compound	space group	case	functional	remark	volume [Å³/atom]	lab value
ScZrRhCu	F-43m, No. 216	+2.25% isotropic strain within the (001) plane	vdW-DF3-opt2	-	17	-
Pd₂AgSn	P4/mmm, No. 123	-	r²SCAN	-	17	-
SiGeCl₄	Pmn2₁, No. 31	+1% isotropic strain within the (100) plane	rVV10	-	29	-
Lu3CuO6	P-1	-	r²SCAN+rVV10	-	12	-
Ca₃AuAl₃Si₂	P-62m, No. 189	-	OFR2	-	20	-
CsBeCl3	C2/m	-	PBEsol	-	28	-
MnFe₂Co	I4/mmm, No. 139	-	MACE-MPA-0 (machine-learned potential)	-	11	-
Pb₄Hg₂Se₃Te₃	Cm, No. 8	-	PBEsol	-	29	-
Sr₂RuGa	R3m, No. 160	+1.5% isotropic strain within the (0001) plane	MS-PBEl	-	34	-
dhcp palladium	-	uniaxial [11-20] strain of -0.8%	r²SCAN	-	15	unstrained Pd (Fm-3m): volume = 14.71 Å³/atom (diffraction)
Cs₃RbSe₂	P-4m2, No. 115	-	PET-OMAD-S (machine-learned potential)	-	46	-
Mg₂Si₂PSb₃	C2, No. 5	-	HSE06	-	27	-
V3Au5	Amm2	-	PBEsol	doubtful	16	-
Al₃P₂Sb	Imm2, No. 44	-	r²SCAN	-	23	-
Ta₂MoSi	P4₂/mmc, No. 131	-	PET-OMAD-S (machine-learned potential)	-	16	-
CdIn₄Sb₄Se	R3m, No. 160	-	HSE06	-	34	-